First-principles data

- N2SnTi4Zn in P-6m2, neutral N vacancy defect, 32-site supercell, all Δμ = 0 relative to the elemental phases: MACE-MPA-0 (machine-learned potential) ΔE_f 4.24 eV
- CTiW(11-20) slab in P3m1, 7.5 Å thick: PBE (remark: doubtful: it includes the strain energy of another functional's geometry) specific surface energy 3.31 J/m²
- GeSiW in I4mm: r²SCAN+D3(BJ)-ATM heat of formation -0.11 eV atom⁻¹
- chalcopyrite As2MgSi(110) slab in I-42d, 12.6 Å thick: HSE06@PBE conduction band minimum below the vacuum level 4.04 eV
- CGe3Si4 in P-43m, neutral Ge antisite on the C site, 32-site supercell, all Δμ = 0 relative to the elemental phases: r²SCAN ΔE_f -1.63 eV
- 1T-VTe2 in P-3m1, sheet, 1 layer: LDA work function 4.73 eV; vs lab value: VTe2 (P-3m1): work function = 4.7 eV (film, 1 layer, (001) face, 300 K, synchrotron photoemission)
- AgAl6CoCu2 in P3m1, Cu-site Cd (next to 3 Ag and 8 Al), 1 out of 6: PBEsol substitution energy E_sub 1.76 eV
- NbO8VW2 in Cmm2: MACE-MPA-0 (machine-learned potential) (remark: doubtful: it relaxed to a cell whose proportions differ from the given one's by over 8%) isotropic shear modulus μ (Hill approximation) 64.67 GPa, VRH-averaged elastic modulus E 173.8 GPa, Γ-point frequency of the computational cell's topmost phonon branch 712.8 cm^-1, Hill-averaged Poisson ratio 0.344, isotropic aggregate V_P 6.057 km/s, transverse elastic wave velocity in the polycrystal 2.956 km/s
- GeO4Zr(001) slab in I4_1/a, 10.5 Å thick: PBEsol theoretical VBM–CBM gap 3.79 eV
- Hf3P8Si3 in Imm2, Hf-site Ta (site 1 of 2), 1 out of 6: PBEsol density of electronic states g(E) within roughly 0.4 eV on either side of the Fermi level 0.355 states/eV per atom
- zincblende AsGa(110) slab in F-43m, 12.2 Å thick: SCAN conduction band minimum below the vacuum level 4.02 eV; vs lab value: electron affinity = 4.07 eV (single crystal, (110) face, photoelectric threshold minus gap)
- BInP2(11-20) slab in P3m1, 5.4 Å thick: PET-OMat-S (machine-learned potential) specific surface energy 0.21 J/m²
- ordered Ta0.5Nb0.5N(100) slab in Imm2, 8.7 Å thick: PBE work function 4.28 eV
- NiSi, (001) film, about 8 Å thick, with Pd for the outermost Ni: PBEsol mean nearest-neighbour (NN) spacing 2.282 Å, vertical distance between the top and bottom atoms 7.363 Å, first-neighbor distance from a substitutional site to the film's host atoms 2.402 Å
- cubic GaP: CHGNet 0.3.0 (machine-learned potential) average volume per atom 20.8 Å^3/atom; vs lab value: volume = 20.24 Å³/atom (diffraction)
- O12SeTe3 in P-1: PBE+D3(BJ) directional harmonic mean hole mass ⟨1/m_h*⟩⁻¹ 5.146 m_0